Na2ZnGe2S6 (Cc) by HSE06+D3 => calculated band gap 3.47 eV; vs measured: band gap = 3.25 eV
C40 CrSi2 (P6222) by r2SCAN+D4 => volume 11.5 Å³/atom; vs measured: volume = 12.02 Å³/atom (diffraction)